Simulation summary

According to r2SCAN, orthorhombic TiGeSi$_{2}$O$_{8}$ [Immm] ((100)-plane biaxial strain: -2%) has a mean electron mass of 1.15 electron masses. According to PBE, tetragonal Al$_{5}$NiCo$_{4}$ [P4/m] (-3.6% biaxial strain in (001), no Poisson relaxation) has a net moment of 0.09 μB per atom. According to PBE, tetragonal ordered Sn$_{0.1}$Si$_{0.9}$ [I$\bar{4}$m2] (remark: doubtful: the gap is so narrow that the bands may be inverted) has a hole mass (harmonic mean over directions) of 0.210 m_e. According to PBE, NiAs-type TiTe [P63/mmc] has a density of states within about 0.2 eV of the Fermi level of 0.668 states/eV per atom and a mean Fermi velocity of 2.442 10⁵ m/s. At the PET-OMat-S (machine-learned potential) level, Pb5HgSTe5 [Cm] shows an energy of formation of -0.31 eV per atom. At the PBE level, alpha-Si3N4 [P31c] (+2.4% uniaxial strain along [0001], other dimensions held) shows a hole mass (harmonic mean over directions) of 1.512 m_e and a uniaxial stress, positive in tension of 10.02 GPa. According to PBE, trigonal Ga$_{3}$PAs$_{2}$ [P3m1] (+1.5% biaxial strain in (0001), no Poisson relaxation) has a mean distance to the nearest neighbour of 2.456 Å, a shortest distance from Ga to its first shell of neighbours of 2.398 Å and a longest distance from Ga to its first shell of neighbours of 2.498 Å. In experiments on unstrained Zn2NCl (Pna21), the band gap is 3.21 eV. At the HSE06 level, trigonal Zn$_{2}$NCl [P3m1] ((0001)-plane biaxial strain: +2%) shows a calculated band gap of 1.16 eV. At the PBE level, NaSrP [P-62m] (+0.5% biaxial strain in the (0001) plane) shows a strain normal to the (0001) plane of -0.230 %. According to PBEsol, trigonal ordered Ge$_{0.25}$Si$_{0.75}$ [P3m1] has a volume of 20.7 Å³ per atom. According to PBEsol, rhombohedral NiCoV$_{2}$Si$_{8}$ [R3m] ((0001)-plane biaxial strain: -1%) has a density of states within about 0.4 eV of the Fermi level of 0.441 states/eV per atom. At the LAK level, rhombohedral PbGe$_{3}$ [R3m] shows a calculated band gap of 0.00 eV. At the PBE level, K2Mn2O3 [P21/c] shows a lattice constant a of 6.083 Å, a lattice constant b of 6.453 Å, a lattice constant c of 6.551 Å, a density of 3.375 g/cm³, a mean distance to the nearest neighbour of 2.220 Å and a β of the conventional cell of 115.4 °. At the HSE06@PBE level, a 2D slab of Sn$_{3}$S$_{4}$Se$_{2}$ shows a calculated smallest direct gap of 1.759 eV. At the TPSS level, GeSi3O8 [C2] (+0.8% uniaxial strain along [010]) shows a calculated smallest direct gap of 5.181 eV. When unstrained VBO3 (R-3c) is measured, the saturation moment per atom is 0.362 μB (single crystal, static magnetisation). At the PBEsol level, calcite-type VBO$_{3}$ (+2.4% biaxial strain in (0001), no Poisson relaxation) shows a net moment of 0.40 μB per atom.